1. Tb2LuPt in Pnma: r2SCAN V/N 27.1 Å³ per atom
2. CsRaPt4 in F-43m: r²SCAN+rVV10 V/N 21.6 Å³ per atom
3. Y2Pt2O7 in Fd-3m: r2SCAN V/N 12.0 Å³ per atom
4. cubic Li2S: r²SCAN+rVV10 V/N 15.2 Å³ per atom; vs measured: volume 15.62 Å³/atom (diffraction)
5. geikielite (MgTiO3) in R-3: r2SCAN V/N 10.2 Å³ per atom; vs measured: volume 10.25 Å³/atom (diffraction)
6. Ba2LaPt2 in P-3m1: r²SCAN+rVV10 V/N 36.9 Å³ per atom
7. BaYPb in I4/mmm: PBE V/N 38.5 Å³ per atom
8. Ruddlesden-Popper Ba2ZrO4 in I4/mmm: r2SCAN V/N 16.9 Å³ per atom; vs measured: volume 17.16 Å³/atom (diffraction)
9. Ca4AsCl5 in C2/m: r²SCAN+rVV10 V/N 27.4 Å³ per atom
10. ZrTi2Ga in Amm2: r2SCAN V/N 18.2 Å³ per atom
11. KCl·H2O in Pmma: r²SCAN+rVV10 V/N 18.1 Å³ per atom
12. Zr2Ir6Pt7Al5 in P4/mmm: r2SCAN V/N 14.8 Å³ per atom
13. BaHg2ZnS4 in I222: r²SCAN+rVV10 V/N 24.9 Å³ per atom
14. AcAgTe2 in P-421m: r²SCAN+rVV10 V/N 36.1 Å³ per atom
15. CsCl-type ScPd: PBE V/N 18.2 Å³ per atom; vs measured: volume 17.69 Å³/atom (diffraction)
16. CaSi2B2O8 in P21/c: r2SCAN V/N 10.5 Å³ per atom; vs measured: CaSi2B2O8 (Pnma): volume 10.46 Å³/atom (diffraction)
17. Pr2FeCoSi6 in Amm2: r2SCAN V/N 16.5 Å³ per atom
18. Ba5Al4Si4H6 in R3m: r²SCAN+rVV10 V/N 20.7 Å³ per atom
19. Li2Sr2Ta3O10 in I4/mmm: r2SCAN V/N 12.2 Å³ per atom
20. Mg3Al in Fm-3m: PBEsol V/N 20.5 Å³ per atom
21. Sr2BN2F in Pnma: r2SCAN V/N 16.4 Å³ per atom; vs measured: volume 16.40 Å³/atom (diffraction)
22. TaCoAs in Pnma: r2SCAN V/N 13.8 Å³ per atom
23. Li2PdCl6 in R-3: HSE06+D3 V/N 20.1 Å³ per atom
24. TlLaOF2 in P4/nmm: vdW-DF-cx V/N 18.0 Å³ per atom